Simulation summary

Compound; Space group; Case; Theory; Remark; Result; experiment
LuI3; P6_3/m; [0001]–[11-20] shear strain: +1.8%; r2SCAN+D3(BJ); -; calculated smallest direct gap 2.730 eV; unstrained LuI3 (R-3): band gap = 4.2 eV
Cu3Bi; I4/mmm; in the Ni3Bi lattice; PET-OMat-S (machine-learned potential); -; "C44 8.14 GPa; Poisson's ratio νH in the Hill approximation 0.448; vL (polycrystal) 4.008 km s⁻¹; transverse sound velocity vt of the polycrystalline aggregate 1.235 km s⁻¹; θD^el 174.0 K"; -
HfNbS3Te; P3m1; -1.5% [1-100] uniaxial strain; MS-B86bl; -; density of electronic states g(E) within roughly 0.2 eV on either side of the Fermi level 0.543 states/eV per atom; -
CdCoO2; P4/mmm; -; DFT (PBEsol); -; formation energy -0.6 eV per atom; -
CoPtSi2; P2_1; -; WC; -; density of electronic states g(E) within roughly 0.2 eV on either side of the Fermi level 0.392 states/eV per atom; -
HgCu7; Fm-3m; -; MACE-MPA-0 (machine-learned potential); -; formation energy 0.1 eV per atom; -
Hf4Se5S3; Pm; -; PET-MAD-S 1.6+D3(BJ) (machine-learned potential); -; formation energy -1.7 eV per atom; -
Cs2CrBr6; Fm-3m; +3% [110] uniaxial strain; MS-B86bl; -; magnetization M 0.3 μB/atom; -
SnSe; -; atomically thin sheet; DFT (PBEsol); -; EA 3.5 eV; -
NiCO3; R-3c; -1% uniaxial strain along [1-100]; DFT (PBEsol); not the ground state; magnetization M 0.4 μB/atom; -
C8H18N2Te4; C2/m; -; CHGNet 0.3.0+D3(BJ) (machine-learned potential); "doubtful: it relaxed to a cell whose proportions differ from the given one's by over 8%; without LO-TO splitting"; highest optical phonon frequency at Γ 3017 cm-1; -
CI4; I-42m; -0.8% [110] uniaxial strain; TASK; -; calculated band gap 1.8 eV; -
HfTi2Se6; P-31m; P-31m order with 67% unlike pairs; rev-vdW-DF2; -; density of electronic states g(E) within roughly 0.4 eV on either side of the Fermi level 0.355 states/eV per atom; -
CaFeSb2O6; R3; -; LAK; -; largest on-site spin moment 3.741 μB; -
ZnMoO4; I4_1/a; -; DFT (PBEsol); -; calculated band gap 1.6 eV; ZnMoO4 (P2/c): optical gap = 3.17 eV (at an unstated temperature, by optical absorption, on a powder of microcrystals)
YMn3Ga9; C2/m; +3% uniaxial strain along [001], other dimensions held; DFT (PBEsol); -; magnetization M 0.4 μB/atom; -
SrAuIn; Pnma; -; r2SCAN+SOC; -; density of electronic states g(E) within roughly 0.4 eV on either side of the Fermi level 0.462 states/eV per atom; -
Zr2BAs; Cmcm; -; r2SCAN+SOC; -; calculated band gap 0.0 eV; -
Sc2YAlN4; P4mm; in the Sc2InAlN4 lattice; r2SCAN meta-GGA; -; calculated band gap 0.2 eV; -
Y2Ag5Si2; P4/mmm; -; HSE06 hybrid DFT; -; density of electronic states g(E) within roughly 0.2 eV on either side of the Fermi level 0.417 states/eV per atom; -
In5AlP3Sb3; Amm2; -; r2SCAN meta-GGA; -; atomic volume 24 Å3/atom; -
HgCdSeTe; R3m; -; PET-OMat-S (machine-learned potential); -; formation energy -0.3 eV per atom; -
AgZn2GaO4; I-42m; -; SevenNet-0 (machine-learned potential); -; formation energy -1.3 eV per atom; -
Hg4SeSTe2; I-4; -; Stillinger-Weber (force field); without LO-TO splitting; highest optical phonon frequency at Γ 326 cm-1; -
Ti3SnO8; P2; +1.5% [100] uniaxial strain; r2SCAN meta-GGA; -; "a-axis lattice constant 4.673 angstrom; lattice constant b 5.559 angstrom; lattice parameter c 4.960 angstrom; theoretical density 5.030 g/cc; avg. NN distance rNN 1.908 angstrom; minimum distance from Ti to its nearest neighbors 1.864 angstrom"; -
CoCu; P3m1; -; DFT-LDA; -; atomic orbital magnetic moment (most magnetic element) 0.083 μB; -
Cs2TlAlCl6; P4/mmm; -; DFT (PBEsol); -; atomic volume 31 Å3/atom; -
Ti6ScInN2; P4/mmm; -; r2SCAN meta-GGA; -; formation energy -0.9 eV per atom; -
RuCo2Ni2Si10; R3m; +1.2% [0001] uniaxial strain; DFT (PBEsol); -; atomic volume 13 Å3/atom; -
NaNbTe2; P-6m2; -; r2SCAN meta-GGA; -; atomic volume 26 Å3/atom; -
TiNb3S8; P-3m1; (0001) in-plane biaxial strain of -3%; SOGGA11; -; density of electronic states g(E) within roughly 0.4 eV on either side of the Fermi level 0.441 states/eV per atom; -
Cu2GaAlS4; I-4; -; WC; -; electron effective mass m* 0.20 m0; -